Simulation summary

[GGA-PBE] Na3Cl2Br (#71): B0 = 23 GPa
[LAK] alpha-silicon nitride (#159): computed bandgap = 5.75 eV; vs measured: optical gap = 5.6 eV (powder, diffuse reflectance edge)
[PET-OMAD-S+D3(BJ) (machine-learned potential)] Cd3Se2Te (#36), -3.6% [100] uniaxial strain: lowest q = 0 optical phonon frequency ν_opt (minus sign if imaginary) = 25.04 cm^-1
[PET-OMat-S (machine-learned potential)] beta-tin germanium (#141): lowest q = 0 optical phonon frequency ν_opt (minus sign if imaginary) = 91.87 cm^-1
[LDA+U] rutile vanadium dioxide, spin-unpolarized: N(E) within ~0.4 eV of EF = 0.670 states/eV per atom
[PBE+D3(BJ)] TaMoS4 (P-6m2): average volume per atom = 18.0 A^3/atom
[GGA-PBEsol] Fe3Co4PtPd4 (#25), under biaxial strain of -1.5% in the (010) plane: N(E) within ~0.4 eV of EF = 0.850 states/eV per atom, spin polarization P close to the Fermi level = -53.73 %, largest local magnetic moment (spin contribution) = 2.963 μ_B, strain energy = 5.209 meV per atom, average in-plane stress (σxx + σyy)/2 (tensile > 0) = -4.439 GPa
[GGA-PBEsol] Sc2FeAlO6 (#12): average volume per atom = 10.1 A^3/atom
[PET-OMat-S (machine-learned potential)] LuYCo4 (#216): average volume per atom = 14.9 A^3/atom
[HSE] GeTi2O6 (#5): computed lowest direct bandgap = 5.581 eV
[DFT-LDA] LiNb2O5 (Cmcm), on the lattice of LiV2O5: N(E) within ~0.4 eV of EF = 0.236 states/eV per atom
[r²SCAN] Pt (Fm-3m): average volume per atom = 15.3 A^3/atom; vs measured: volume = 15.08 Å³/atom (diffraction)
[PET-OMat-S (machine-learned potential)] YCrGe3 (#194): average volume per atom = 18.2 A^3/atom
[GGA-PBE] BC2P (P2221), -1.2% uniaxial strain along [100]: strain energy = 1.924 meV per atom, uniaxial stress (+ tensile, − compressive) = -6.016 GPa
[PET-OMat-S (machine-learned potential)] NiCuAl2 (#160) (remark: without LO-TO splitting): ω_max(Γ) = 371 cm^-1
[optB86b-vdW] ordered Al0.5Ga0.5N (#156), -1.5% axial strain along [1-100] at fixed cross-section: reciprocal of the direction-averaged inverse hole effective mass = 0.604 m_e, strain energy = 2.893 meV per atom, uniaxial stress (+ tensile, − compressive) = -5.471 GPa
[GGA-PBEsol] W2MoSi6 (#12), under biaxial strain of +1% in the (010) plane (remark: without LO-TO splitting): ω_max(Γ) = 429 cm^-1
[PET-OMat-S (machine-learned potential)] GaAlSbBi (#156): lowest q = 0 optical phonon frequency ν_opt (minus sign if imaginary) = 35.70 cm^-1
[r2SCAN+SOC] CdZrCSe (#156): formation energy per atom = -0.09 eV/atom
[r²SCAN] RuCu (R-3m) (remark: doubtful: it includes the strain energy of another functional's geometry): formation energy per atom = 0.31 eV/atom
[GW (G0W0@PBEsol)] rock salt potassium bromide (#225): computed lowest direct bandgap = 6.966 eV; vs measured: band gap = 7.4 eV
[MACE-MPA-0 (machine-learned potential)] HfTa2O6 (#139): B0 = 295 GPa
[RPBE] CoIn2 (#139): magnetic moment per atom = 0.28 μB per atom
[GGA-PBEsol] Ba2SeS (P4/mmm), +1.2% biaxial strain in the (001) plane: lattice parameter along the a axis = 4.623 Å, lattice parameter c = 6.439 Å, density ρ = 4.653 g/cm³, mean nearest-neighbour distance = 3.220 Å, min. S–1NN distance = 3.220 Å, maximum distance from S to its first-shell neighbors = 3.269 Å
[GGA-PBE] berlinite AlPO4 (P3121), +2% biaxial strain in the (0001) plane, other dimensions held: electron effective mass m* = 0.52 m_e
[HSE06@PBE] LiNO3 (R-3c): computed lowest direct bandgap = 5.750 eV
[GGA-PBE] ordered Sn0.5GeSi1.5N4 (#6), +2% axial strain along [001] at fixed cross-section: strain energy = 4.374 meV per atom, uniaxial stress (+ tensile, − compressive) = 5.758 GPa
[DFT-LDA] ordered Zr0.5Ti0.5Si (#25) (remark: without LO-TO splitting): ω_max(Γ) = 382 cm^-1
[DFT-LDA] InGaAsSb (P3m1), -1.2% biaxial strain in the (0001) plane: N(E) within ~0.2 eV of EF = 0.135 states/eV per atom
[GFN1-xTB (tight binding)] ordered WSe1.5S0.5 (#8), under biaxial strain of +0.8% in the (001) plane: computed lowest direct bandgap = 1.773 eV
[SevenNet-l3i5 (machine-learned potential)] Ir2PtRuSi4 (Pm) (remark: without LO-TO splitting): ω_max(Γ) = 421 cm^-1
[rVV10] BaSnBr4 (#129): average volume per atom = 33.1 A^3/atom